According to HSEsol, a 2D form of lead iodide (PbI₂) (two stacked monolayers, same orientation, iodine above deeper-lying iodine) has a computed minimum direct band gap of 3.148 eV.

At the LDA level, a 2D form of WSSe (double layer, 180° relative rotation, S facing a hollow of the other layer) (remark: doubtful) shows an electron affinity χ of 3.55 eV.

At the PBE+D3(BJ) level, a 2D form of In₂SeS (bilayer, 0° twist, S atop Se) (remark: doubtful) shows an electron affinity χ of 4.38 eV.

At the r2SCAN+D3(BJ) level, a 2D form of Sb₂Se₂Te (two monolayers stacked with a 180° twist, selenium above tellurium) shows an a-axis lattice constant of 4.099 Å, an average distance from each atom to its closest neighbor of 2.870 Å, a thickness t measured between outermost atomic centres of 17.09 Å and a distance between the centres of the two layers of 9.955 Å.

At the PBEsol+D3 level, a sheet of BiSbSe3 (two layers, turned 180°, Se over Se) shows a bilayer binding energy of 0.240 J/m^2.

According to PBEsol, tetragonal potassium tetrafluoroaluminate (KAlF₄) (I4̄m2) has a hole effective mass (harmonic mean over directions) of 3.582 m_0.

At the HSE06 level, a sheet of CdF2 (two layers, parallel, F over a deeper F) shows an ionization potential of 10.34 eV.

According to PET-MAD-S 1.6 (machine-learned potential), rhombohedral Y₂ScInN₄ (R3̄m) (superlattice with a 1 + 1 repeat) has a compression modulus of 169 GPa.

At the PBE+D3(BJ) level, a 2D form of cadmium iodide (CdI₂) (bilayer, 0° twist, I atop Cd) shows an electron affinity χ of 4.04 eV.

According to LAK, monoclinic Hf₃ZrC₂N₂ (Pm) has a N(E) within ~0.4 eV of E_F of 0.217 states/eV per atom.

According to PBEsol, a sheet of GeBi2SeTe3 (two layers, turned 180°, Se over Bi) (remark: doubtful: it includes the strain energy of another functional's geometry) has a bilayer binding energy of 0.231 J/m^2.

At the r2SCAN+D3(BJ) level, In3Ga3P2As2Sb2 (Pmm2) (1 + 1 superlattice) (remark: doubtful: it includes the strain energy of another functional's geometry) shows a ΔH_f of -0.29 eV/atom.

According to r²SCAN, HfGe (P63/mmc) has a ΔH_f of -0.59 eV/atom.

At the PBEsol level, orthorhombic iron diselenide shows a ΔH_f of -0.47 eV/atom. When it is measured, the formation enthalpy is -0.3755 eV/atom (powder, 298.15 K, assessed thermochemical data).

According to PBE, FeNiB2 (Pmc21) (remark: doubtful: it includes the strain energy of another functional's geometry) has a ΔH_f of -0.31 eV/atom.

At the PBE level, trigonal BaSrPt₂As₂ (P3̄m1) (remark: doubtful: it includes the strain energy of another functional's geometry) shows a ΔH_f of -0.97 eV/atom.